As measured, PtAs2 (Pa-3) has a bulk modulus of 224 GPa (cubic pyrite, powder, synchrotron X-ray diffraction in diamond anvil cell). OFR2 gives sperrylite (PtAs₂) a bulk modulus K of 152 GPa.
In experiments on Tl2SeO4 (Pnma), the volume is 18.84 Å³/atom (291 K, diffraction). DFT-r2SCAN predicts that Tl₂SeO₄ in Pnma, #62 has a mean atomic volume of 19 Å³/atom.
Experimentally, BaY2ZnO5 (Pnma) has a = 7.07, b = 12.337, c = 5.709 Å (orthorhombic green phase (BaY2CuO5 type), (Pbnm setting, x-ray powder Rietveld refinement, on the paper's own axes). DFT-PBE gives BaY₂ZnO₅ in Pnma, #62 a unit-cell edge length a of 12.407 angstrom, a cell parameter along the b axis of 5.745 angstrom and a lattice constant c of 7.139 angstrom.
Measurements on CaSe (Fm-3m) find a band gap of 3.85 eV (NaCl type, single crystal, 2 K, indirect, X conduction band to Γ valence band). G0W0 and the Bethe-Salpeter equation, for the lowest exciton, which may be dark or indirect gives B1 CaSe (using the r2SCAN-rVV10 relaxed structure) (remark: estimated for the indirect exciton, with the direct one at 4.77 eV) a calculated optical band gap of 3.74 eV.
Measurements on Gd2O3 (Ia-3) find a band gap of 5.2 eV. CAM-B3LYP gives bixbyite Gd₂O₃ (at the r²SCAN equilibrium geometry) a calculated bandgap energy of 8.2 eV.
Experiment gives CdSc2S4 (Fd-3m) a band gap of 2.3 eV (spinel). LAK gives CdSc₂S₄ thiospinel (at the r²SCAN equilibrium geometry) a calculated bandgap energy of 1.7 eV.
r²SCAN+D4 gives U3Si in I4/mcm a total magnetic moment per atom of 0.4 μB/atom.
LAK gives Bi₂Fe₄O₉ in Pbam, #55 (remark: in its own antiferromagnetic order) a total magnetic moment per atom of 0.0 μB/atom.
Experiment gives Tl2Te3 (C2/c) a formation enthalpy of -0.187 eV per atom (at 298 K, by electromotive force measurements). HSE06+D3 predicts that Tl₂Te₃ in Cc, #9 has a formation energy per atom of -0.1 eV per atom.
When Tl6SI4 (P4/mnc) is measured, the volume is 36.69 Å³/atom (293 K, diffraction). r²SCAN+rVV10 predicts that Tl₆SI₄ in P4/mnc, #128 has a mean atomic volume of 36 Å³/atom.
Measurements on K2Hg3Sn2S8 (Aea2) find a = 19.563, b = 9.853, c = 8.467 Å (single crystal, single-crystal X-ray diffraction, on the paper's own axes). r²SCANh gives K₂Hg₃Sn₂S₈ in Aea2, #41 a unit-cell edge length a of 19.762 angstrom, a cell parameter along the b axis of 10.019 angstrom and a lattice constant c of 8.550 angstrom.
r²SCAN+rVV10 gives VAu₂ in Cmcm, #63 a formation energy per atom of -0.2 eV per atom.
Experimentally, Mg2Sn (Fm-3m) has a formation enthalpy of -18.3 kcal/mol (298 K). r²SCAN+rVV10, corrected for spin-orbit coupling predicts that cubic Mg₂Sn has a formation energy per atom of -0.3 eV per atom.
In the lab, ScAl3 (Pm-3m) shows a = 4.103 Å (L12 ordered cubic, 300 K). DFT-PBE gives L12 ScAl₃ a unit-cell edge length a of 4.106 angstrom.
As measured, Cu3N (Pm-3m) has a smallest direct gap of 2.15 eV (film, direct, activated reactive evaporation). r²SCANh predicts that cubic Cu₃N has a calculated minimum vertical gap between the valence and conduction bands of 1.44 eV.
Measurements on CaF2 (Fm-3m) find a bulk modulus of 86 GPa (fluorite, equation of state). PET-OMat, Reuss's bound at 300 K, on a structure that the potential relaxed and DFT didn't gives fluorite CaF₂ a bulk modulus K of 72 GPa.